When SrPbCu4O6 (#12) is calculated with GAM, the volume is 14.6 Å³/atom.

When TiMo2TaS8 (#187) (+1.6% axial strain in the [1-100] direction) is calculated with r2SCAN+D3(BJ), the mean transverse strain is -0.324 %.

We ran SevenNet-l3i5 (machine-learned potential) on Na2AlBO4 (#82) and found that its bulk modulus is 100 GPa.

When Ti2Pt2InSb (I-42d) is calculated with HSE, the calculated smallest direct gap is 1.307 eV.

We ran M06-2X on K2SI3Br3 (#42) and found that its calculated smallest direct gap is 3.892 eV.

When Ti4CoCu3 (#25) is calculated with PET-OMat-S (machine-learned potential), the lowest optical phonon at the zone centre (negative if imaginary) is -31.16 cm⁻¹.

We ran GGA-PBEsol on CdGa4P4S (#160) and found that its energy of formation is -0.43 eV/atom.

When Ta2Cr (#139) is calculated with v2-sregTM, the density of states within about 0.2 eV of the Fermi level is 1.161 states/eV per atom and the mean Fermi velocity is 3.689 10⁵ m/s.

We ran r2SCAN+D3(BJ) on vanadium oxydifluoride (#44) (up-down-up-down spin configuration) and found that its largest spin moment on one atom is 1.061 μB and its energy relative to the parallel start is -0.318 meV per V atom.

We ran DD-r2SCANH on zinc aluminum selenide (#166) ((0001)-plane biaxial strain: +3%) and found that its calculated band gap is 2.16 eV. In experiments on unstrained ZnAl2Se4 (I-4), the band gap is 3.52 eV (13 K, optical energy gap).

When Zr2InN MAX phase ((0001)-plane biaxial strain: -1.6%) is calculated with HSE, the calculated band gap is 0.00 eV.

When Cd3SnS3Se (#123) is calculated with r²SCAN, the energy of formation is -0.60 eV/atom.

When Na4HgP2 (R-3m) (+0.75% uniaxial strain along [0001]) is calculated with PET-OMat-S+D3(BJ) (machine-learned potential), the volume is 25.2 Å³/atom. Measurements on unstrained Na4HgP2 (R-3m) find a volume of 26.32 Å³/atom (diffraction).

When gallium niobate (#30) is calculated with GGA-PBEsol, the transverse speed of sound in a polycrystal is 3.425 km/s and the elastic Debye temperature is 520.7 K.

When Ni3Sb4 (#12) (P = 5 GPa) is calculated with r²SCAN, the longest distance from Sb to its first shell of neighbours is 2.854 Å and the change in volume is -4.379 %.

We ran HSE12s on Fe5Pt4Ni (#123) (under uniaxial strain of +1.5% in the [001] direction, other dimensions fixed) and found that its net moment is 1.89 μB/atom.

We ran MACE-MPA-0 (machine-learned potential) on CaCoNiSiGe (#99) and found that its elastic constant C44 is 58.93 GPa, its Poisson's ratio (Hill average) is 0.270, its longitudinal speed of sound in a polycrystal is 5.585 km/s, its transverse speed of sound in a polycrystal is 3.135 km/s and its elastic Debye temperature is 413.3 K.

We ran HSE on LaTaN2O (#154) and found that its calculated smallest direct gap is 2.421 eV, its median energy of the optical transitions is 6.707 eV and its energy relative to the Fmmm structure is -31.00 meV/atom. When LaTaN2O (alloy, Imma) is measured, the band gap is 2.0 eV (optical measurement).

We ran MS1 on Ca4LiSn2 (#166) and found that its density of states within about 0.2 eV of the Fermi level is 0.409 states/eV per atom.

When C8H20AuF6N4P (#12) (P = 4 GPa) is calculated with HSE06+D3, the calculated band gap is 4.60 eV.

We ran r2SCAN+D3(BJ) on Ga6Se5S (#156) and found that its mean electron mass is 0.17 m_e.

We ran TM on VMo5Si2 (#115) (with the lattice vectors of VMo5Ge2) and found that its density of states within about 0.2 eV of the Fermi level is 0.510 states/eV per atom.

When Ba6Zn2HgIn3 (Immm) is calculated with HSE, the volume is 37.6 Å³/atom.

We ran DFT-LDA on WPtS3Se (#6) and found that its calculated band gap is 0.00 eV.

When Ca2LuAu7P3 (#119) is calculated with MACE-MPA-0 (machine-learned potential), the volume is 20.4 Å³/atom.

When RbK2Cu3P2 (#166) is calculated with HSE, the calculated band gap is 2.07 eV.

We ran GGA-PBEsol on Ga2Al4N3As3 (#156) (-0.8% axial strain in the [1-100] direction) and found that its mean transverse strain is 0.244 %.

When LiSr2AuO4 (P4/mmm) is calculated with SevenNet-l3i5 (machine-learned potential), the shear modulus (Hill average) is 43.55 GPa, the Young's modulus (Hill average) is 110.2 GPa, the elastic constant C11 is 206.9 GPa, the elastic constant C12 is 44.03 GPa, the elastic constant C13 is 18.76 GPa and the elastic constant C33 is 143.4 GPa.

When Pd2AuAl (P4/mmm) is calculated with PET-OMAD-S (machine-learned potential), the lowest optical phonon at the zone centre (negative if imaginary) is 92.88 cm⁻¹.

We ran r²SCAN on MgCd2Hg2Te5 (#12) and found that its volume is 28.1 Å³/atom.

We ran GGA-PBEsol on CdAuF5 (#2) ((001)-plane biaxial strain: -2.25%) and found that its mean electron mass is 3.71 m_e.

When Ba6NiZn (#163) is calculated with r²SCAN, the volume is 51.9 Å³/atom.